Calculated properties

At the PET-MAD-S 1.6 (machine-learned potential) level, In2B (Pnnm) shows a volume of 19 Å³/atom.
At the GGA-PBEsol level, AgGa4 (#187) shows a volume of 17 Å³/atom.
Measurements on unstrained CuGaO2 (R-3m) find a volume of 11.32 Å³/atom (diffraction). At the GGA-PBE level, 2H-CuGaO2 ((0001) plane strained biaxially by +1%) shows a volume of 12 Å³/atom.
At the GGA-PBE level, VNbC2 (#187) ((0001) plane strained biaxially by -3%) shows a volume of 10 Å³/atom.
At the GGA-PBEsol level, Na3V6N11 (#100) ((100) plane strained biaxially by +3.6%) shows a volume of 14 Å³/atom.
At the r²SCAN level, In4SbAs3 (#215) shows a volume of 30 Å³/atom.
At the GFN1-xTB (tight binding) level, Ga5P3As2 (#160) (uniaxial strain ∥ [1-100]: -1.5%) shows a volume of 23 Å³/atom.
As measured, BP (F-43m) has a volume of 11.77 Å³/atom (diffraction). According to PET-OMAD-S (machine-learned potential), cubic BP has a volume of 12 Å³/atom.
At the rigid-ion Morse (force field) level, MgZnO2 (P3m1) (-1% uniaxial strain along [1-100]) shows a volume of 12 Å³/atom.
According to PET-MAD-S 1.6 (machine-learned potential), HfZrSiGe (#6) ((001) plane strained biaxially by +2%) has a volume of 18 Å³/atom.
At the EAM (force field) level, Co3Ni (Pm-3m) shows a volume of 12 Å³/atom.
At the GGA-PBE level, SiGe (#119) shows a volume of 17 Å³/atom.
In the lab, unstrained SiO2 (P6222) shows a volume of 13.23 Å³/atom (diffraction). At the Tersoff (force field) level, SiO2 (P6222) (-4.5% uniaxial strain along [1-100]) shows a volume of 14 Å³/atom.
At the optB88-vdW level, WSeTe (#186) shows a volume of 24 Å³/atom.
Experimentally, BiTe (P-3m1) has a volume of 33.94 Å³/atom (diffraction). According to GGA-PBEsol, BiTe (R-3m) has a volume of 32 Å³/atom.
When unstrained BN (F-43m) is measured, the volume is 5.91 Å³/atom (diffraction). At the GGA-PBE level, cubic BN (uniaxial strain ∥ [110]: +1.2%) shows a volume of 6 Å³/atom.
According to PET-OMAD-S+D3(BJ) (machine-learned potential), MgZn2S2Se (#156) has a volume of 21 Å³/atom.
According to rev-vdW-DF2, Pb2SnO3 (#11) (uniaxial strain ∥ [100]: -1.2%) has a volume of 19 Å³/atom.
According to PET-OMat-S (machine-learned potential), TaMo2C3 (P-6m2) (-0.8% uniaxial strain along [0001]) has a volume of 11 Å³/atom.
In experiments on Au (Fm-3m), the volume is 16.88 Å³/atom (293 K, diffraction). According to WC, Au has a volume of 17 Å³/atom.
When unstrained Cs6OCl4 (R-3c) is measured, the volume is 38.18 Å³/atom (diffraction). According to GGA-PBE, Cs6OCl4 (#167) ((0001) plane strained biaxially by +2%) has a volume of 42 Å³/atom.
According to rev-vdW-DF2, GaSb (#129) has a volume of 24 Å³/atom.
Experiment gives unstrained LiPS3 (C2/m) a volume of 20.67 Å³/atom (diffraction). According to GGA-PBE, LiPS3 (#12) (uniaxial strain ∥ [010]: +1%) has a volume of 22 Å³/atom.
At the DFT-LDA level, LaCuTi2O6 (P4/mmm) shows a volume of 11 Å³/atom.
Experimentally, InP (F-43m) has a volume of 25.27 Å³/atom (diffraction). At the PET-OMAD-S (machine-learned potential) level, rock-salt InP (Fm-3m) shows a volume of 20 Å³/atom.
As measured, NiFe (P4/mmm) has a volume of 11.49 Å³/atom (diffraction). According to MS2, NiFe (#166) has a volume of 11 Å³/atom.
According to CHGNet 0.3.0+D3(BJ) (machine-learned potential), In4Se3S (#160) has a volume of 28 Å³/atom.
At the DFT-LDA level, stannite Cu2HgSiTe4 (#121) ((001) plane strained biaxially by -3.6%) shows a volume of 27 Å³/atom.
According to MACE-MPA-0 (machine-learned potential), LuF3 (#165) has a volume of 11 Å³/atom.
According to PBE+D3, AlInGa2S6 (#146) (uniaxial strain ∥ [11-20]: +3%) has a volume of 19 Å³/atom.
As measured, unstrained ZnSe (F-43m) has a volume of 22.55 Å³/atom (diffraction). At the PET-OMat-S (machine-learned potential) level, zinc-blende ZnSe (F-43m) (+3% biaxial strain in the (111) plane) shows a volume of 25 Å³/atom.
At the GGA-PBEsol level, InBTeF4 (#216) shows a volume of 15 Å³/atom.